Crystal & Symmetry & Case & Theory & Remark & Result & experiment \\
\hline
trigonal Cs$_{2}$PbF$_{6}$ & P$\bar{3}$m1 & neutral Pb self-interstitial, 27-atom supercell & HSE06 hybrid DFT & - & calculated largest energy gap near the Fermi level 2.683 eV; calculated ε(lowest unoccupied) − ε(highest occupied) 2.572 eV & - \\
WMo2Te6 & P-6m2 & - & LC-ωPBE & - & calculated largest energy gap near the Fermi level 5.261 eV; calculated ε(lowest unoccupied) − ε(highest occupied) 5.261 eV & - \\
orthorhombic ordered Sn$_{0.125}$Ge$_{0.625}$Si$_{0.25}$ & Pmm2 & Sb-for-Sn substitution, 1/4 substitution & MS0 & - & calculated largest energy gap near the Fermi level 0.416 eV; calculated ε(lowest unoccupied) − ε(highest occupied) 0.000 eV & - \\
Pb3SnS4 & R-3m & neutral Sn vacancy, 32-atom cell & HSE06 hybrid DFT & - & calculated largest energy gap near the Fermi level 0.312 eV; calculated ε(lowest unoccupied) − ε(highest occupied) 0.000 eV & - \\
tetragonal beryllium hydride & I$\bar{4}$2d & - & PBEsol+D3(BJ) & - & calculated largest energy gap near the Fermi level 4.442 eV; calculated ε(lowest unoccupied) − ε(highest occupied) 4.442 eV & - \\
monoclinic ScIn$_{2}$GaN$_{4}$ & C2/m & - & r2SCAN meta-GGA & - & calculated largest energy gap near the Fermi level 1.347 eV; calculated ε(lowest unoccupied) − ε(highest occupied) 1.347 eV & - \\
orthorhombic SrPbHf$_{2}$O$_{6}$ & Amm2 & Se-for-O substitution (site 4 of 4), 1/18 substitution & GW (G0W0@r2SCAN) & - & calculated largest energy gap near the Fermi level 4.244 eV; calculated ε(lowest unoccupied) − ε(highest occupied) 4.244 eV & - \\
In4Ga3AlAs8 & Pm & - & HSE06 hybrid DFT & - & calculated largest energy gap near the Fermi level 0.825 eV; calculated ε(lowest unoccupied) − ε(highest occupied) 0.825 eV & - \\
orthorhombic Rb$_{2}$CoNi$_{2}$S$_{4}$ & Fmmm & - & r2SCANh & - & calculated largest energy gap near the Fermi level 1.547 eV; calculated ε(lowest unoccupied) − ε(highest occupied) 1.547 eV; maximum local spin moment 1.098 Bohr magnetons & - \\
Ba2SrSeO6 & Fm-3m & S substituting for O, 1 in 24 & HSE06 hybrid DFT & - & calculated largest energy gap near the Fermi level 4.048 eV; calculated ε(lowest unoccupied) − ε(highest occupied) 4.048 eV & - \\
W6PCl17 & Imm2 & - & HSE06+D3(BJ) & doubtful: a missing or small moment may come from starting with too little spin, or none & calculated largest energy gap near the Fermi level 0.484 eV; calculated ε(lowest unoccupied) − ε(highest occupied) 0.360 eV & - \\
rhombohedral LiLuC$_{2}$O$_{6}$ & R$\bar{3}$ & - & HSE12 & - & calculated largest energy gap near the Fermi level 7.162 eV; calculated ε(lowest unoccupied) − ε(highest occupied) 7.162 eV & - \\
monoclinic Ga$_{2}$Al$_{4}$AsSb$_{5}$ & C2 & Ge-for-Sb substitution (site 2 of 5), 1/15 substitution & HSE06 hybrid DFT & - & calculated largest energy gap near the Fermi level 1.205 eV; calculated ε(lowest unoccupied) − ε(highest occupied) 0.000 eV & - \\
MgTe & P42/mnm & neutral Te vacancy, 32-atom cell & RS-DDH & - & calculated largest energy gap near the Fermi level 2.682 eV; calculated ε(lowest unoccupied) − ε(highest occupied) 2.682 eV & undoped MgTe (phase not stated): band gap = 3.49 eV \\
rhombohedral magnesium cyanamide & R$\bar{3}$m & Se-for-N substitution, 1/32 substitution & HSE06 hybrid DFT & - & calculated largest energy gap near the Fermi level 3.192 eV; net spin magnetisation per cell 1 Bohr magnetons; maximum local spin moment 0.306 Bohr magnetons & - \\
GeS2 & P42/nmc & Rh substituting for Ge, 1 in 8 & HISS & - & calculated largest energy gap near the Fermi level 0.656 eV; calculated ε(lowest unoccupied) − ε(highest occupied) 0.656 eV; net spin magnetisation per cell 1 Bohr magnetons; maximum local spin moment 0.356 Bohr magnetons & undoped GeS2 (amorphous, glass): optical gap = 3.2 eV (approximate) \\
Pb2CdSeTe2 & P3m1 & neutral O interstitial, 24-atom cell & DFT (PBEsol) & - & calculated largest energy gap near the Fermi level 0.407 eV; calculated ε(lowest unoccupied) − ε(highest occupied) 0.407 eV & - \\
rhombohedral Cd$_{3}$Zn$_{4}$S$_{4}$Se$_{3}$ & R3m & neutral Se vacancy defect (site 1 of 3), 42-atom supercell & revM11 & - & calculated largest energy gap near the Fermi level 6.363 eV; calculated ε(lowest unoccupied) − ε(highest occupied) 6.363 eV & - \\
monoclinic titanium triselenide & P2$_{1}$/m & Te-for-Se substitution (site 3 of 3), 1/24 substitution & HSE06+D3(BJ) & - & calculated largest energy gap near the Fermi level 0.223 eV; calculated ε(lowest unoccupied) − ε(highest occupied) 0.223 eV & - \\
monoclinic indium niobate & - & Ge-for-Nb substitution, 1/4 substitution & r2SCAN0 & - & calculated largest energy gap near the Fermi level 3.622 eV; calculated ε(lowest unoccupied) − ε(highest occupied) 1.418 eV; net spin magnetisation per cell 1 Bohr magnetons; maximum local spin moment 0.395 Bohr magnetons & - \\
Ba$_2$LaO$_6$Ru & P$\bar{1}$ & arsenic at the oxygen position (site 3 of 3), 1/18 substitution & HSE06 hybrid DFT & not the ground state; doubtful & calculated largest energy gap near the Fermi level 0.615 eV & - \\
enargite-type copper thiophosphate & - & Cr-for-Cu substitution (site 1 of 2), 16.7% Cr doping & DFT-LDA & - & calculated largest energy gap near the Fermi level 0.256 eV; calculated ε(lowest unoccupied) − ε(highest occupied) 0.256 eV & - \\
orthorhombic MgZn$_{3}$Sn$_{2}$O$_{8}$ & Imm2 & Ga-for-Zn substitution (6-fold site), 1/6 substitution & r2SCAN meta-GGA & - & calculated largest energy gap near the Fermi level 1.580 eV; calculated ε(lowest unoccupied) − ε(highest occupied) 0.000 eV & - \\
orthorhombic magnesium germanium nitride & - & Sc-for-Ge substitution, 1/8 substitution & PBE0 & doubtful: the moment doesn't fit the electron count, so bands are partly filled on this k-mesh & calculated largest energy gap near the Fermi level 3.520 eV; calculated ε(lowest unoccupied) − ε(highest occupied) 0.000 eV; net spin magnetisation per cell 0.750 Bohr magnetons; maximum local spin moment 0.348 Bohr magnetons & MgGeN2 (Pna21): band gap = 4.28 eV (film, optical transmittance) \\